Computed values

Task: estimate the HSE06@PBE result for SSi3O8 (space group C2).
Answer: computed minimum direct band gap 6.324 eV

When unstrained WO3 (P21/c) is measured, the smallest direct gap is 3.5 eV (direct optical gap, photoelectrochemical).
Task: estimate the PBE+rVV10L result for ReO3-type WO3 (+1.6% biaxial (110) strain at constant perpendicular cell length).
Answer: computed minimum direct band gap 1.551 eV

Q: What does HSE06@PBE give for the sodium zinc oxide Na2ZnO2 (space group Ibam)?
A: The computed minimum direct band gap is 3.021 eV.

Task: estimate the HSE result for InScO3 (space group R3m).
Answer: computed minimum direct band gap 3.841 eV

Q: What does LDA give for ScKSTe (space group R3m)?
A: The computed minimum direct band gap is 1.232 eV.

In experiments on TaNO (P21/c), the smallest direct gap is 2.67 eV (powder, optical).
Q: What does GGA-PBE give for β-TaNO?
A: The computed minimum direct band gap is 2.160 eV.

Q: What does HSE06@PBE give for ordered K0.5Li0.5NbO3 (space group R3) (biaxial ε_∥ = -3%, (0001) plane)?
A: The computed minimum direct band gap is 6.023 eV.

Task: estimate the HSE06@PBE result for SnGe2N4 (space group R3m).
Answer: computed minimum direct band gap 2.155 eV

Q: What does HSE06@PBE give for ordered AlP0.5As0.5 (space group P3m1) (+1.2% shear deformation between [1-100] and [0001])?
A: The computed minimum direct band gap is 2.703 eV.

Experimentally, TaSrNO2 (perovskite, I4/mcm) has an optical gap of 2.1 eV (powder, 298 K, diffuse reflectance onset).
Task: estimate the HSE06@PBE result for TaSrNO2 (space group C2/m).
Answer: computed minimum direct band gap 2.564 eV

Task: estimate the HSE06@PBE result for the lithium hydride LiH (space group Fm-3m) (-3% biaxial (111) strain at constant perpendicular cell length).
Answer: computed minimum direct band gap 3.925 eV

Task: estimate the r²SCAN result for an isolated sheet of ordered InTe0.5Se0.5.
Answer: computed minimum direct band gap 1.706 eV

Q: What does GGA-PBEsol give for Y2O2Te (space group I4/mmm) (biaxial ε_∥ = +2%, (001) plane)?
A: The computed minimum direct band gap is 2.096 eV.

Task: estimate the PBE0@PBE result for ordered Ga0.4Al0.6P0.6As0.4 (space group Cm).
Answer: computed minimum direct band gap 3.123 eV

Task: estimate the GGA-PBE result for ordered SrZr0.5Hf0.5O3 (space group I4/m).
Answer: computed minimum direct band gap 3.976 eV

Q: What does HSE06@PBE give for SrSO3 (space group P21/m)?
A: The computed minimum direct band gap is 5.928 eV.